First-principles data

Formula  Space group  Method  Volume [Å³/atom]  experiment
Mo₄Ni₃Al₅B₄  Pmmm  GGA-PBEsol  11  -
BaIr₂P₂  P3₁21  r²SCAN  20  BaIr2P2 (I4/mmm): volume 19.58 Å³/atom (diffraction)
MgIn  Pm3̄m  r²SCAN  23  MgIn (P4/mmm): volume 23.03 Å³/atom (diffraction)
NaAlSiO4  I-4  r²SCAN  13  NaAlSiO4 (P32): volume 13.44 Å³/atom (300 K, diffraction)
Tl₂SiF₆ (thallium hexafluorosilicate)  Fm3̄m  r²SCAN  17  -
SrPtBe₂Si  I4mm  GGA-PBEsol  16  -
Lu₂Pt  Pnma  r²SCAN  23  -
K₂PbBe₂F₈  R3̄m  r²SCAN  13  volume 13.55 Å³/atom (diffraction)
NaCuS  Cmcm  r2SCAN+rVV10  19  -
InAlTe₂  Pmn2₁  r2SCAN+rVV10  30  -
PtTe  R3̄m  r2SCAN+rVV10  23  volume 22.65 Å³/atom (diffraction)
PtCdSn  R3̄m  r²SCAN  22  -
LaYB₄C₄  P4/m  r²SCAN  11  -
KBiTe  P4/nmm  r2SCAN+rVV10  37  -
K2Hg3Se4  Pbcn  r2SCAN+rVV10  29  -
Li₂Si₂O₅ (lithium disilicate)  Ccc2  r²SCAN  11  volume 11.23 Å³/atom (293 K, diffraction)
LiBeBN₂  Pmm2  r²SCAN  10  -
LiAl₇Si₂N₁₀  P2₁  r²SCAN  10  -
LiMoS₂  P1̄  r2SCAN+rVV10  15  volume 15.02 Å³/atom (diffraction)
HgTeO4  P2/c  r2SCAN+rVV10  14  -
ZrCuGeP  P4/nmm  r²SCAN  16  -
RhHg2  Fm-3m  r²SCAN  21  RhHg2 (P4/mmm): volume 20.70 Å³/atom (diffraction)
TlSbCl6  R-3  r2SCAN+rVV10  27  -
RbLiTlAsO₄  Cmc2₁  r2SCAN+rVV10  16  -
BaCdTi₂O₆  R3  r2SCANh  12  -
Nb₆PbSn  Pm3̄  r²SCAN  19  -
CsHBrCl  Ima2  r2SCAN+rVV10  31  -
Ta₂N₃  C2/m  r²SCAN  12  -
KBr₂Cl  Pnma  r2SCAN+rVV10  30  -
Sc₃TaC₂  R3̄m  r²SCAN  16  -
Ruddlesden-Popper Ba2ZrO4  I4/mmm  r2SCAN+rVV10  17  volume 17.16 Å³/atom (diffraction)
K4BeP2  R-3m  r2SCAN+rVV10  32  volume 32.36 Å³/atom (diffraction)